{"formula": "Hg₂Zn₃Se₄Te", "sg": "Cm, #8", "xc": "DFT (r2SCAN)", "average volume per atom [Å^3/atom]": 26.6}
{"formula": "FePt₂", "sg": "I4₁/amd, #141", "case": "(101) surface, 7.6-Å-thick slab", "xc": "DFT (PBEsol)", "work function Φ [eV]": 5.18}
{"formula": "Cd₃O₂S", "sg": "Cc, #9", "xc": "PBEsol+D3", "theoretical energy gap between occupied and unoccupied states [eV]": 0.076}
{"formula": "NbSn₂S₆", "sg": "C2/m, #12", "xc": "r2SCAN+D3(BJ)", "average DOS within approximately ±0.4 eV of the Fermi level [states/eV per atom]": 0.255}
{"formula": "Pb2CdSTe2", "sg": "P-3m1", "case": "(11-20) surface, 8.7 Å film", "xc": "hybrid DFT (HSE06)", "ionization energy [eV]": 5.15}
{"formula": "MnGa₂O₄ (manganese gallate)", "sg": "C2/m, #12", "case": "(110) surface, 14.3-Å-thick slab", "xc": "PET-OMat-S (machine-learned potential)", "remark": "not the ground state", "specific surface energy [J m-2]": 0.81}
{"formula": "Fe₂Pd₈Au", "case": "(001)-oriented film, slab thickness of about 12 Å, indexed in the ordered cell, Pd atoms nearest the surface replaced with Pt", "xc": "hybrid DFT (HSE06)", "remark": "doubtful: the cells may be in different spin or electronic states, so their differences needn't come from the stated change", "magnetic moment [μB per atom]": 0.89}
{"formula": "LiSn₃BiTe₅", "sg": "R3m, #160", "case": "(112̄0) surface, 8.8-Å-thick slab", "xc": "hybrid DFT (HSE06)", "theoretical direct band gap [eV]": 1.138}
{"formula": "SrAu₄Sb", "sg": "F4̄3m, #216", "case": "neutral point defect Au_Sb, 24-atom supercell", "xc": "DFT (r2SCAN)", "average outward movement of the atoms coordinating the defect site [Å]": -0.045, "displacement d_max of the most displaced host atom [Å]": 0.064}
{"formula": "In₃AlN₂P₂", "sg": "Pmm2, #25", "xc": "WC", "average DOS within approximately ±0.4 eV of the Fermi level [states/eV per atom]": 0.090}
{"formula": "Li₂PbGeCl₆", "sg": "R3, #146", "xc": "hybrid DFT (HSE06)", "formation energy from the elements [eV atom⁻¹]": -1.36}
{"formula": "SnO2", "sg": "Pnma", "xc": "hybrid DFT (HSE06)", "average volume per atom [Å^3/atom]": 13.6, "experiment": "SnO2 (P42/mnm): volume 11.97 Å³/atom (diffraction)"}
{"formula": "Cs2NaScH6", "sg": "Fm-3m", "xc": "DFT (PBEsol)", "average volume per atom [Å^3/atom]": 17.5}
{"formula": "MoNi5", "sg": "F-43m", "case": "Ti substituting for Mo, 1 in 4", "xc": "hybrid DFT (HSE06)", "remark": "doubtful: it includes the strain energy of another functional's geometry", "substitutional energy [eV]": -2.29}
{"formula": "CrMnAl", "sg": "I4mm", "xc": "HISS", "average DOS within approximately ±0.2 eV of the Fermi level [states/eV per atom]": 0.408, "Fermi-surface average of v_F [10⁵ m/s]": 3.806}
{"formula": "Sr₂NiCu", "sg": "R3m, #160", "case": "neutral point defect V_Ni, 28-atom supercell, elemental reference states", "xc": "BEEF-vdW", "remark": "doubtful: it includes the strain energy of another functional's geometry", "formation enthalpy [eV]": 0.49}
{"formula": "Ni₃CuAl₄", "sg": "Im3̄m, #229", "case": "neutral point defect V_Cu, 32-atom supercell", "xc": "hybrid DFT (HSE06)", "average DOS within approximately ±0.4 eV of the Fermi level [states/eV per atom]": 0.275}
{"formula": "Hf₃SnO₈", "sg": "P2, #3", "xc": "hybrid DFT (HSE06)", "remark": "doubtful", "reciprocal of the direction-averaged inverse hole effective mass [m₀]": 2.178}
{"formula": "RbCl₂F", "sg": "Cm, #8", "case": "(010) surface, 11.5-Å-thick slab", "xc": "GAM", "remark": "doubtful: it includes the strain energy of another functional's geometry", "specific surface energy [J m-2]": 0.14}
{"formula": "NbPd₅Zn", "sg": "P4/mmm, #123", "xc": "DFT (r2SCAN)", "lattice constant a [Å]": 3.980, "lattice constant c [Å]": 6.912}
{"formula": "CdHgSTe", "sg": "P3m1, #156", "case": "neutral point defect V_S (site 2 of 3), 36-atom supercell, elemental reference states", "xc": "DFT (PBEsol)", "remark": "doubtful: a reported test of magnetic order or of stability may not show what is said of it", "formation enthalpy [eV]": 1.62}
{"formula": "NaCrF₆", "sg": "Fm3̄m, #225", "case": "(001) surface, 8.1-Å-thick slab", "xc": "SevenNet-l3i5 (machine-learned potential)", "specific surface energy [J m-2]": 0.08}
{"formula": "TaIrCo", "sg": "P6₃/mmc, #194", "xc": "vdW-DF-cx", "remark": "doubtful: it includes the strain energy of another functional's geometry", "formation energy from the elements [eV atom⁻¹]": -0.50}
{"formula": "GaAl₃P₃As", "sg": "P3m1, #156", "case": "(112̄0) surface, 9.7-Å-thick slab", "xc": "hybrid DFT (HSE06)", "specific surface energy [J m-2]": 0.80}